Simulation summary

## V3CrP4 (Pm, #6), (001) in-plane biaxial strain of +2%, no out-of-plane cell relaxation
DFT-r2SCAN results
mean distance to the nearest neighbour: 2.333 Å
shortest distance from P to its first shell of neighbours: 2.308 Å
longest distance from P to its first shell of neighbours: 2.917 Å

## rhombohedral BiAlO3 (R3c)
DFT-HSE06 results
formation energy: -2.1 eV/atom

## InAl5As3Bi3 (P3m1, #156)
DFT-PBEsol results
elastic constant C44: 23.53 GPa
Poisson's ratio (Hill average): 0.285
longitudinal speed of sound in a polycrystal: 4.003 km/s
transverse speed of sound in a polycrystal: 2.194 km/s
elastic Debye temperature: 239.4 K

## CeSF (P4/nmm), +1.5% biaxial strain in the (001) plane, other dimensions held
DFT-r2SCAN results
computed band gap: 0.0 eV
experimental value: unstrained CeSF (tetragonal, PbFCl type, P4/nmm): optical gap = 2.3 eV (diffuse reflectance)

## BiSc7O4Te8 (I4mm, #107)
DFT-r2SCAN results
formation energy: -1.8 eV/atom

## TiHfSr3O7 (I4mm, #107), +0.75% biaxial strain parallel to (110)
DFT-PBEsol results
volume: 14 Å³/atom

## Pb7Se3Te4 (R-3m), R-3m order with 14% unlike pairs
GFN1-xTB (tight binding) results
energy relative to the R3m order: 2.997 meV/atom

## Pb3Sn3Se5Te (P3m1, #156)
DFT-r2SCAN results
computed smallest direct gap: 0.185 eV

## Au5TiAs (P4/mmm, #123)
PET-OMat-S (machine-learned potential) results
bulk modulus: 107 GPa

## SnAl2SrBa2S9 (P-3m1, #164)
DFT-HSE06 results
density of states within about 0.4 eV of the Fermi level: 0.422 states/eV per atom

## TaHfSeTe3 (Pm, #6)
DFT-PBEsol results
remark: doubtful: it includes the strain energy of another functional's geometry
formation energy: -0.7 eV/atom

## BiLi2TlCl6 (R-3, #148)
DFT-PBEsol results
mean electron effective mass: 0.74 m_e

## Ir6InAl (P4/mmm)
MACE-MPA-0 (machine-learned potential) results
lowest optical phonon at the zone centre (negative if imaginary): 67.91 cm⁻¹

## ScSb (Pm-3m)
DFT-PBEsol results
density of states within about 0.2 eV of the Fermi level: 1.348 states/eV per atom

## CaRbSbBr6 (P312, #149)
DFT (LDA) results
remark: doubtful: it relaxed to a cell whose proportions differ from the given one's by over 8%
hole mass (harmonic mean over directions): 2.307 m_e

## Li2TeCl6 (P-31m, #162), uniaxial [1-100] strain of +1.5%
HSE06+D3 results
computed band gap: 3.6 eV

## FeCo2Ga (Fm-3m)
HISS results
computed band gap: 0.0 eV
experimental value: band gap = 0 eV (metallic, no gap)

## C18H12N2O2 (C2, #5), under an applied pressure of 2 GPa
non-SCC DFTB+LJ (tight binding) results
computed smallest direct gap: 3.412 eV

## ScAlTe3 (Cmc21)
r2SCAN+rVV10 results
mean electron effective mass: 0.58 m_e

## NiRb2H4 (I4/mmm, #139)
PET-OMat-S (machine-learned potential) results
shear modulus (Hill average): 6.63 GPa
Young's modulus (Hill average): 17.14 GPa
elastic constant C11: 21.14 GPa
elastic constant C12: 10.58 GPa
elastic constant C13: 7.82 GPa
elastic constant C33: 29.49 GPa

## Ti3Ga2 (P4/mbm)
DFT-HSE06 results
remark: without LO-TO splitting
highest zone-center phonon frequency: 350 cm-1

## LaNi2Ge2 (I4/mmm)
DFT-HSE06 results
computed band gap: 0.0 eV
experimental value: band gap = 0 eV (a metal, no gap)

## SnSiGeO6 (P1, #1), +1.6% biaxial strain parallel to (010)
DFT-r2SCAN results
computed band gap: 3.7 eV

## PtCo6Rh (P-6m2, #187)
r2SCAN+rVV10 results
volume: 12 Å³/atom

## YAlTa2O8 (P2)
MACE-MPA-0 (machine-learned potential) results
volume: 12 Å³/atom

## Mn5Fe2Ni7 (P4/mmm)
DFT-r2SCAN results
volume: 12 Å³/atom

## NaIn4I5 (R-3m)
PBEsol0 results
elastic constant C33: 23.02 GPa
elastic constant C44: 13.37 GPa
Poisson's ratio (Hill average): 0.326
longitudinal speed of sound in a polycrystal: 2.350 km/s
transverse speed of sound in a polycrystal: 1.194 km/s
elastic Debye temperature: 117.5 K

## InAg6Cu2 (Immm, #71)
DFT-r2SCAN results
density of states within about 0.2 eV of the Fermi level: 0.269 states/eV per atom

## PdIrCa (Imma, #74)
r2SCAN+rVV10 results
volume: 18 Å³/atom

## Kr (Im-3m)
SevenNet-0+D3(BJ) (machine-learned potential) results
energy relative to the fcc structure: 6.27 meV/atom

## In2NaAgTe4 (I-4, #82), lattice parameters set to AgCuIn2Te4 values
DFT-HSE06 results
computed smallest direct gap: 1.813 eV

## AuLa3O6 (P2/m, #10)
evGW0@r2SCAN results
computed band gap: 3.8 eV